DFT results

PBE run on PtPdSi2 (Pmn21), -1.5% uniaxial strain along [100] finished: density of states N(E) averaged over approximately E_F ± 0.2 eV = 0.286 states/eV per atom, strain energy per atom = 0.949 meV/atom, σ (uniaxial, tension positive) = -1.309 GPa
LDA run on L12 Pt3Sn, at 2 GPa finished: density of states N(E) averaged over approximately E_F ± 0.2 eV = 0.286 states/eV per atom, average v_F = 3.223 10⁵ m/s
PBE run on La2NiZnSb4 (#115), -2.4% biaxial strain in the (110) plane, other dimensions held finished: density of states N(E) averaged over approximately E_F ± 0.2 eV = 0.333 states/eV per atom, strain energy per atom = 14.64 meV/atom, half-trace of the in-plane stress tensor (compression negative) = -4.115 GPa
PBEsol run on Ag2LiScI6 (#225), at 6 GPa (remark: doubtful) finished: density of states N(E) averaged over approximately E_F ± 0.2 eV = 0.221 states/eV per atom
PBEsol run on Pd2Ge (#194) (remark: doubtful: the k-mesh, or the interpolation on it, may be too coarse) finished: density of states N(E) averaged over approximately E_F ± 0.2 eV = 0.518 states/eV per atom
r²SCAN run on ThGeSe (#139), +2.4% uniaxial strain along [100], other dimensions held (remark: doubtful) finished: density of states N(E) averaged over approximately E_F ± 0.2 eV = 0.141 states/eV per atom
PBEsol run on NiFe (#166) finished: density of states N(E) averaged over approximately E_F ± 0.2 eV = 0.896 states/eV per atom, average v_F = 3.531 10⁵ m/s, near-E_F spin polarization = -46.36 %, largest single-site spin moment (m_max) = 2.428 μ_B [expt.: NiFe (alloy, Fm-3m): ordered moment = 2.6 μB (for Fe, neutron diffuse scattering)]
PBEsol run on ZrCo2 (#227) finished: density of states N(E) averaged over approximately E_F ± 0.2 eV = 1.230 states/eV per atom